First-principles data

Compound; Symmetry; Case; Functional; Remark; Result; measured
monoclinic BiGaS3; No. 6; S monovacancy; the study of a defect in HSE06 (with r2SCAN+rVV10's lattice and size correction); -; "defect's acceptor level by HSE06, above the valence-band top 1.72 eV; distance of the anion vacancy's deepest level from a band edge, by HSE06 1.05 eV"; -
ZnBeSe2; Pmc21; -; DFT-r2SCAN; -; bulk modulus 71 GPa; -
monoclinic Tm2CrO6; No. 15; -; DFT-HSE06; 4f levels left out; calculated least direct gap 3.05 eV; -
trigonal Pt3Rh6Se16; No. 156; -; r2SCAN+rVV10; -; energy of formation -0.44 eV/atom; -
monoclinic Rb2Zn2ThSeS4; No. 15; -; DFT-r2SCAN; -; energy of formation -1.49 eV/atom; -
rhombohedral Ba2Mg2Pd3Ag12; No. 166; (12-32) surface; DFT-r2SCAN; -; surface energy 0.90 J/m2; -
ScSb; P63/mmc; -; r2SCAN+rVV10; -; volume 25.7 Å³/atom; ScSb (Fm-3m): volume 25.05 Å³/atom (diffraction)
La2WO6; I41/acd; -; DFT-HSE06; -; calculated band gap 4.58 eV; -
Ga4AsPS3; Pca21; (010) surface; r2SCAN+rVV10; -; surface energy 0.68 J/m2; -
cubic HfAl2; No. 227; -; DFT-r2SCAN; -; net moment 0.00 μB/atom; -
orthorhombic RuSiAsP; No. 62; -; DFT-PBEsol; -; calculated least direct gap 0.61 eV; -
tetragonal CdZnF4; No. 88; -; r2SCAN+U, scaled to measurement; -; energy of Mn²⁺'s emission from r2SCAN+U 2.13 eV; -
monoclinic Ti2VC3; No. 12; Cu at infinite dilution; DFT-r2SCAN; -; "heat of solution of Cu 2.91 eV; heat of solution of Cu at saturation 2.91 eV; change of volume by one atom of Cu 9.3 Å³; excess of the heat at saturation over that from the element 0.00 eV"; -
monoclinic Rb4MgO3; No. 14; -; r2SCAN+rVV10; -; net moment 0.00 μB/atom; -
rhombohedral SrBi2Se4; No. 166; -; vdW-DF-cx; -; net moment 0.00 μB/atom; -
tetragonal Na2Zn7Sn2As8; No. 115; -; DFT-HSE06; -; calculated least direct gap 0.47 eV; -
Sr3GeI2; C2/m; -; DFT-r2SCAN; -; energy of formation -1.36 eV/atom; -
monoclinic Al2Ge2O7; No. 15; (111) surface; DFT-r2SCAN; -; surface energy 1.45 J/m2; -
monoclinic Cs3Al3Sb4; No. 14; -; DFT-HSE06; -; "calculated least direct gap 1.57 eV; calculated band gap with spin-orbit coupling 1.45 eV"; -
triclinic AgIn8Ga7Al16O48; No. 1; -; DFT-HSE06; -; volume 11.7 Å³/atom; -
orthorhombic Li2GeSe3; No. 36; -; r2SCAN+rVV10; -; net moment 0.00 μB/atom; -
LiSbTe2; P-3m1; (10-10) surface; r2SCAN+rVV10; -; surface energy 0.43 J/m2; -
tetragonal La32CTe23; No. 82; (110) surface; r2SCAN+rVV10; perhaps lowered by a distortion; surface energy 0.91 J/m2; -
triclinic CaY6Mn5O18; No. 1; -; r2SCAN+U; -; bulk modulus 170 GPa; -
trigonal Na4Sn3GeP4; No. 156; (10-11) surface; r2SCAN+rVV10; may be polar; surface energy 0.78 J/m2; -
monoclinic Y2I2Cl; No. 12; (001) surface; r2SCAN+rVV10; -; ionization energy 3.88 eV; -
scheelite-type calcium molybdate; No. 88; -; DFT-r2SCAN; -; calculated band gap 3.80 eV; band gap 3.79 eV (tetragonal scheelite, powder, UV-vis diffuse reflectance)
Na2CdSiSe4; P-421m; -; DFT-r2SCAN; -; net moment 0.00 μB/atom; -
orthorhombic Be4ThN4; No. 65; neutral N monovacancy; r2SCAN with the RPA's correction; -; energy of a vacancy of N with the RPA's correction 3.64 eV; -
triclinic KNiH9C2O10; No. 2; (12-1) surface; r2SCAN+U; -; surface energy 0.25 J/m2; -
Pt2Cu; C2/m; -; r2SCAN+rVV10; -; energy of formation -0.14 eV/atom; -
trigonal KNa11Rh6F36; No. 150; -; DFT-r2SCAN; -; "density 3.44 g/cm³; energy above competing phases 20 meV/atom; cohesive energy 3.79 eV/atom"; -